With hybrid DFT (HSE06), we obtain for K$_2$SnAs$_2$S$_6$ [P-3, #147] a computed smallest direct band-gap energy E$_g$,dir of 2.22 eV.
Calculations on Cs$_2$SiS$_3$ [C2/m, #12] with hybrid DFT (HSE06) yield a computed smallest direct band-gap energy E$_g$,dir of 4.11 eV and a computed band-gap energy (incl. SOC) of 4.07 eV.
Calculations on SeF$_4$ [P2$_1$2$_1$2$_1$, #19] with hybrid DFT (HSE06) yield a computed smallest direct band-gap energy E$_g$,dir of 6.19 eV.
In the lab, GdBiV2O8 (alloy, I41/amd) shows a band gap of 2.6 eV (diffuse reflectance). Calculations on GdBiV$_2$O$_8$ [I-4m2, #119] with hybrid DFT (HSE06) yield a computed smallest direct band-gap energy E$_g$,dir of 4.60 eV, a theoretical density of 5.89 g/cc and a decomposition energy (negative if stable) of 2 meV atom⁻¹.